C16H4F6P2O2 (P-1) | DD-RSH-CAM | calculated smallest direct gap 3.110 eV
F6GeSr (R-3) | M05-2X | calculated smallest direct gap 12.93 eV
CdKNaS4Sn (I-4), under +0.75% shear between [100] and [001] | LAK | calculated smallest direct gap 2.808 eV
wurtzite CdS (P6_3mc), uniaxially strained by +1% along [1-100], zero transverse strain | PBEsol | calculated smallest direct gap 1.055 eV; vs experimental value: unstrained CdS (wurtzite, P63mc): band gap 2.42 eV (at Γ)
MgZn3Hg2S2Se4 (Cm) | HSE06 | calculated smallest direct gap 1.499 eV
B2O9S2 (C2) | HSE06+D3 | calculated smallest direct gap 9.539 eV | hole mass (harmonic mean over directions) 2.674 m_e
Kr (P6_3/mmc), under 8 GPa | GLLB-SC | calculated smallest direct gap 11.88 eV; vs experimental value: Kr (solid, Fm-3m) at ambient pressure: band gap 11.7 eV (from Wannier series limit, n=2 and 3 lines, optical exciton series)
Ca2Se2Te (I4/mmm), using the Ba2TeSe2 cell parameters | HSE06 | calculated smallest direct gap 1.597 eV | median energy of the optical transitions 4.633 eV
beta-SSn (Cmcm), +0.8% [010] uniaxial strain | HSEsol (remark: doubtful: the k-points may have missed a band edge, or a crossing of bands) | calculated smallest direct gap 1.113 eV; vs experimental value: unstrained SSn (orthorhombic, Pnma): smallest direct gap 1.3 eV (approximate)
CdTe2Zn (P-4m2), +3% [110] uniaxial strain | PBEsol | calculated smallest direct gap 0.759 eV
CuInTe2 (Pmn2_1) | B1WC | calculated smallest direct gap 0.367 eV; vs experimental value: CuInTe2 (I-42d): band gap 1.06 eV
AlHgInSe2Te2 (C2) | evGW0@r2SCAN | calculated smallest direct gap 1.924 eV
stannite-type CdCu2Se4Sn | PBE0 | calculated smallest direct gap 1.215 eV; vs experimental value: band gap 0.94 eV (stannite, 300 K, direct, average or recommended value)
C7H3IN4 (P2_1), under 1.5 GPa | RS-DDH | calculated smallest direct gap 4.406 eV
Al2SSe (P-6m2) | PBE0@PBE | calculated smallest direct gap 3.784 eV
C2H9N11O8 (C2/c), under 2 GPa | HSE06+D3(BJ) | calculated smallest direct gap 4.613 eV | hole mass (harmonic mean over directions) 3.534 m_e
GaS (Pnnm), P21/c symmetry prior to optimization | LDA | calculated smallest direct gap 2.075 eV; vs experimental value: GaS (hexagonal layered, P63/mmc): smallest direct gap 3.1 eV
O2Sr (I4/mmm), +2% [100] uniaxial strain | HSE06 | calculated smallest direct gap 4.492 eV | energy relative to the unstrained cell 2.578 meV/atom | uniaxial stress, positive in tension 2.885 GPa
Au2KP (I-42d), (001) biaxial strain, ε = +0.75% | HSE06 (remark: doubtful) | calculated smallest direct gap 1.549 eV | hole mass (harmonic mean over directions) 0.387 m_e | energy relative to the unstrained cell 0.144 meV/atom | mean in-plane stress, positive in tension 0.134 GPa
Se3Sn4Te, two-dimensional structure, using the Ge4Se3Te cell parameters | HSE06 (remark: doubtful: the cells may differ in a second way, such as a distortion that only some of them made, so their differences needn't come from the stated change) | calculated smallest direct gap 0.670 eV | hole mass (harmonic mean over directions) 0.097 m_e
BCuS2 (P2_1), uniaxially strained by +1.5% along [001], zero transverse strain | HSE06 | calculated smallest direct gap 2.322 eV | energy relative to the unstrained cell 1.682 meV/atom | uniaxial stress, positive in tension 2.448 GPa; vs experimental value: unstrained BCuS2 (I-42d): band gap 3.61 eV (powder, UV-Vis diffuse reflectance)
AgBi3S5 (C2/m), +3% biaxial strain in the (100) plane | r2SCANh | calculated smallest direct gap 1.139 eV; vs experimental value: unstrained AgBi3S5 (C2/m): band gap 0.6 eV (polycrystal, 295 K, diffuse reflectance absorption edge)
Ag3K2LiO8V2 (P-4), (001) biaxial strain, ε = +1% | evGW0@PBEsol | calculated smallest direct gap 3.480 eV
CdGeK2 (Cmcm) | AM05 (remark: doubtful: the gap is so narrow that the bands may be crossed or inverted) | calculated smallest direct gap 0.383 eV
KInS (Cmcm) | HSE06 | calculated smallest direct gap 0.968 eV
Al2O5Ti (Pnnm), under 20 GPa | DD-PBE0 | calculated smallest direct gap 6.803 eV
Ca6Si5SnSr6 (P-6) | PBE0 | calculated smallest direct gap 1.029 eV
GaB2N2Sb (Fmm2), on the lattice of GaB2N2As | HSE06 | calculated smallest direct gap 0.943 eV
MgCd4Zn3S8 (P3m1) | DD-r2SCANH | calculated smallest direct gap 2.799 eV
Cd7S7SeZn (R3m) | HSE06 | calculated smallest direct gap 2.106 eV
AsCuSr (P6_3/mmc) | HSE06 | calculated smallest direct gap 0.896 eV
ILiNiO6 (P312) | PBEsol+U | calculated smallest direct gap 1.696 eV